First-principles data

| formula | symmetry | functional | result | experiment |
|---|---|---|---|---|
| TeO2 (tellurium dioxide) | C2/c | HSE06+D3 | minimum first-shell coordination distance d_min of O 1.905 angstrom; distance from O to its farthest first-shell neighbor 2.073 angstrom | - |
| BaMnAl6 | P4/mmm | MACE-MPA-0 (machine-learned potential) | formation energy per atom -0.1 eV atom⁻¹ | - |
| Al4SiC4 | P63mc | GGA-PBEsol | atomic volume 11 Å³/atom | volume 11.20 Å³/atom (298 K, diffraction) |
| LiGe2P3 | Imm2 | HSE06 hybrid DFT | shear sound speed (polycrystalline) 3.271 km/s; elastic Debye temperature θ_D 396.6 K | - |